When Ti4C3N (Pm-3m) is calculated with BEEF-vdW, the density of states within about 0.2 eV of the Fermi level is 0.233 states/eV per atom, the shear modulus (Hill average) is 195.3 GPa, the Young's modulus (Hill average) is 467.5 GPa, the elastic constant C11 is 539.0 GPa, the elastic constant C12 is 116.0 GPa and the elastic constant C44 is 185.2 GPa. We ran hybrid DFT (HSE06) on GdSnS (P4/nmm) and found that its theoretical band gap is 0.0 eV. We ran hybrid DFT (HSE06) on AuLiPd6Pt4 (I4/mmm, tetragonal) and found that its volume is 15 Å³ per atom. When CaMgPb (Pnma) is calculated with DFT (LDA), the density of states within about 0.4 eV of the Fermi level is 0.200 states/eV per atom. When Mo2GaC (R3m) is calculated with AM05, the density of states within about 0.2 eV of the Fermi level is 0.533 states/eV per atom and the mean Fermi velocity is 4.468 10⁵ m/s. When In4AuSb5 (Imm2) is calculated with HSE12s, the density of states within about 0.2 eV of the Fermi level is 0.371 states/eV per atom. We ran DFT (r2SCAN) on MgLa2TiO6 (R-3) and found that its volume is 12 Å³ per atom. In the lab, MgLa2TiO6 (P21/c) shows a volume of 12.10 Å³/atom (diffraction). When SnSr2BaC (P4/mmm, tetragonal) is calculated with LAK, the density of states within about 0.2 eV of the Fermi level is 0.770 states/eV per atom. We ran DFT (PBEsol) on SnIrCoTi (I-4m2, tetragonal) and found that its volume is 15 Å³ per atom. We ran rVV10 on ordered In0.5Al0.5S (Cm, monoclinic) and found that its transverse speed of sound in a polycrystal is 2.039 km/s and its elastic Debye temperature is 230.6 K. When ScCd2 (P6/mmm) is calculated with DFT (r2SCAN), the lowest optical phonon at the zone centre (negative if imaginary) is 61.13 cm⁻¹. We ran DFT (LDA) on Sc3SbBi2 (P-3m1) (on the lattice of Y3SbBi2) and found that its density of states within about 0.2 eV of the Fermi level is 0.215 states/eV per atom.